With r2SCAN meta-GGA, we obtain for Sm3Pt7Sb4 in C2/m a V/N of 20.6 A^3/atom. Experiment gives it a volume of 20.12 Å³/atom (diffraction). Calculations on InNaCs2Br4 in P2/m with r²SCAN+rVV10 yield a V/N of 38.1 A^3/atom. Calculations on In2VO5 in Cmcm with r²SCAN+U yield a V/N of 13.2 A^3/atom. Measurements on In2VO5 (Pnma) find a volume of 11.62 Å³/atom (diffraction). Calculations on CsMnP2O8 in C2/m with r²SCAN+U yield a V/N of 15.1 A^3/atom. With r2SCAN meta-GGA, we obtain for CaLa2Ni9 in R3m a V/N of 14.8 A^3/atom. Calculations on In2O3 in R-3 with r2SCAN meta-GGA yield a V/N of 13.5 A^3/atom. Measurements on In2O3 (R-3c) find a volume of 12.61 Å³/atom (diffraction). Calculations on Sn2PtRhSr in P4/nmm with r2SCAN meta-GGA yield a V/N of 22.6 A^3/atom. Calculations on RhZr5 in C2/m with r2SCAN meta-GGA yield a V/N of 21.2 A^3/atom. Calculations on NiAg2Rb3Cl9 in P-3m1 with r²SCAN+U+rVV10 yield a V/N of 24.7 A^3/atom. Calculations on Fe3LiCl8 in C2/m with r²SCAN+U+rVV10 yield a V/N of 21.3 A^3/atom. Calculations on ordered Rb0.5K0.5SnAs in P3m1 with r²SCAN+rVV10 yield a V/N of 32.0 A^3/atom. With r2SCAN meta-GGA, we obtain for Tl2CdCa8 in C2/m a V/N of 33.5 A^3/atom. Calculations on Ag2Pd6B in Fm-3m with r2SCAN meta-GGA yield a V/N of 14.7 A^3/atom. With r2SCAN meta-GGA, we obtain for Al3Au4Sc2 in Cmce a V/N of 17.9 A^3/atom. Calculations on Th2YCs3Te6 in C2/m with r²SCAN+rVV10 yield a V/N of 39.4 A^3/atom. With r2SCAN meta-GGA, we obtain for Sn3Na2F8 in P1 a V/N of 17.4 A^3/atom.